Simulation summary

- LiBa₂ (space group I4/mcm, tetragonal): r2SCAN meta-GGA volume 52.8 Å³/atom
- MgZnHg2O4 (space group P-1): AM05 bulk modulus 97 GPa
- SnAlSc₆C₂ (space group Fm3̄m, cubic): HSE06 hybrid DFT (remark: doubtful: it includes the strain energy of another functional's geometry) energy of mixing from Sc3AlC and Sc3SnC in the Pm-3m structure -17.83 meV/atom
- Au3SeF2 (space group Immm): HSE06 hybrid DFT formation energy -0.33 eV/atom
- PbGa₂Br₆ (space group R3, rhombohedral): rVV10 electron effective mass 0.43 m_e
- NbLaMg₂O₆ (space group R3, rhombohedral): B1WC calculated band gap 5.07 eV
- Sn₇Ge (space group Cm, monoclinic), external pressure of 4 GPa: HSE06 hybrid DFT volume 31.2 Å³/atom
- Zn₂BeSTe₂ (space group P6₃mc, hexagonal): PET-OMat-S+D3(BJ) (machine-learned potential) volume 23.1 Å³/atom
- HgHf2Ti (space group P4/mmm): HSE06 hybrid DFT (remark: without LO-TO splitting) highest zone-center phonon 229 cm-1
- CuMn (space group P4/mmm, tetragonal): DFT (PBEsol) (remark: doubtful: it relaxed to a cell whose proportions differ from the given one's by over 8%) density of states within about 0.4 eV of the Fermi level 0.729 states/eV per atom, highest zone-centre vibration of the computed cell 274.2 cm⁻¹, largest spin moment on one atom 2.911 μB
- Ga₂Pd₂ScBa (space group P3̄m1, trigonal), constrained to the BaYPd₂Ga₂ lattice: r2SCAN meta-GGA (remark: doubtful) Drude plasma energy (along c) 1.659 eV
- 8H-SiC, +3% [11̄00] uniaxial strain: DFT (PBEsol) volume 10.6 Å³/atom [lab value: unstrained SiC (8-layer polytype, P63mc): volume = 10.34 Å³/atom (diffraction)]
- CaSi2 (space group P4332): r2SCAN meta-GGA (remark: without LO-TO splitting) highest zone-center phonon 457 cm-1 [lab value: CaSi2 (layered Zintl phase, R-3m): highest zone-centre phonon = 415 cm⁻¹ (powder, Raman spectroscopy)]
- SnHf₂Mg (space group P4/mmm, tetragonal): DFT-LDA density of states within about 0.2 eV of the Fermi level 0.820 states/eV per atom, mean Fermi velocity 4.159 10⁵ m/s
- ZrV3C2N2 (space group Pmmm): DFT (PBEsol) formation energy -0.92 eV/atom
- GaZnBa (space group Imm2, orthorhombic), constrained to the SrZnGa lattice: DFT (PBEsol) density of states within about 0.2 eV of the Fermi level 0.655 states/eV per atom, Drude plasma energy (mean over directions) 3.019 eV, resistivity times mean free path, ρλ (mean over directions) 21.36 10⁻¹⁶ Ω m²
- Zn₆NbZr (space group P4/mmm, tetragonal): PET-OMat-S (machine-learned potential) elastic constant C44 75.36 GPa, Poisson's ratio (Hill average) 0.273, longitudinal speed of sound in a polycrystal 4.820 km/s, transverse speed of sound in a polycrystal 2.693 km/s, elastic Debye temperature 353.5 K
- AgCu2Al (space group P4/mmm): PET-OMAD-S (machine-learned potential) elastic constant C44 81.14 GPa, Poisson's ratio (Hill average) 0.360, longitudinal speed of sound in a polycrystal 4.682 km/s, transverse speed of sound in a polycrystal 2.191 km/s, elastic Debye temperature 308.9 K
- Al3P2As (space group Pmn21): PET-OMAD-S (machine-learned potential) bulk modulus 78 GPa
- PtIrRuTi (space group Pmmm, orthorhombic): DFT (PBEsol) density of states within about 0.2 eV of the Fermi level 0.777 states/eV per atom, mean Fermi velocity 4.412 10⁵ m/s, shear modulus (Hill average) 172.2 GPa, Young's modulus (Hill average) 432.2 GPa, Drude plasma energy (mean over directions) 5.859 eV, resistivity times mean free path, ρλ (mean over directions) 7.414 10⁻¹⁶ Ω m²
- AlGa₂PAs₂ (space group Imm2, orthorhombic): DFT (PBEsol) formation energy -0.39 eV/atom
- Mg2Zn5O7 (space group R3m): PET-MAD-S 1.6 (machine-learned potential) elastic constant C44 36.36 GPa, Poisson's ratio (Hill average) 0.361, longitudinal speed of sound in a polycrystal 6.341 km/s, transverse speed of sound in a polycrystal 2.953 km/s, elastic Debye temperature 434.9 K
- Pt2CuAl (space group Pmmm): SCAN density of states within about 0.2 eV of the Fermi level 0.230 states/eV per atom, energy relative to the I4/mmm structure 18.71 meV/atom
- Nb₅MoN₆ (space group P6̄m2, hexagonal): MACE-MPA-0 (machine-learned potential) volume 10.8 Å³/atom
- cubic perovskite SrFeO3 (space group Pm-3m): r2SCAN meta-GGA (remark: without LO-TO splitting) highest zone-center phonon 536 cm-1 [lab value: highest zone-centre phonon = 559 cm⁻¹ (cubic perovskite, 300 K, far-infrared ellipsometry)]
- YFCl2 (space group P63/mmc): DFT-LDA volume 19.8 Å³/atom
- monoclinic ZrO2 (space group P21/c), -3.6% uniaxial strain along [010], other dimensions held: PBEsol0 calculated band gap 6.28 eV [lab value: unstrained ZrO2 (P21/c): band gap = 5.5 eV]
- BeZnTe2 (space group P-4m2), +0.75% uniaxial strain along [001]: DSH calculated smallest direct gap 3.006 eV
- Sn₂GeSi₇ (space group Imm2, orthorhombic): r2SCAN meta-GGA volume 22.9 Å³/atom
- Rh7Sn (space group Fm-3m): HSE12s lowest optical phonon at the zone centre (negative if imaginary) 110.2 cm⁻¹
- HfVSe2Te2 (space group P-6m2): PBEsol+DMFT calculated band gap 0.00 eV
- L12 InNi₃, +2% uniaxial deformation along [110], cell otherwise fixed: r2SCAN meta-GGA mean distance to the nearest neighbour 2.615 Å, shortest distance from Ni to its first shell of neighbours 2.615 Å, longest distance from Ni to its first shell of neighbours 2.668 Å